Simulation summary

crystal; space group; case; theory; volume [Å³ per atom]; observed
ZrAuIn; F4̄3m; (111) plane strained biaxially by -0.75%; PET-OMat-S (machine-learned potential); 22.7; -
Ti; P6/mmm; -1.5% uniaxial strain along [0001]; optB88-vdW; 16.6; unstrained Ti (P63/mmc): volume = 17.66 Å³/atom (diffraction)
Na₂CdGeSe₄; I4̄; -; DFT-r2SCAN; 28.6; -
ordered Rb₂S₀.₅Se₀.₅; P4/mmm; -; DFT-r2SCAN; 41.3; -
ordered HgSe₀.₅Te₀.₅; I4̄2d; -; PET-OMat-S+D3(BJ) (machine-learned potential); 32.3; -
YVIr₂Al; I4̄m2; -; r2SCAN+rVV10; 17.7; -
V2MoFe; Fm-3m; -; DFT (LDA); 12.3; -
Hf₃ZnN; Pm3̄m; -; MS1; 16.5; -
ZrMo₄VN₆; R3; -; PET-OMat-S (machine-learned potential); 10.1; -
In2AsSb; Cm; -; vdW-DF-cx; 32.2; -
Rb₃ClBr₂; P3̄m1; -; MACE-MPA-0 (machine-learned potential); 40.7; -
Li₃Cu; Pmm2; -; PET-OMAD-S (machine-learned potential); 14.6; -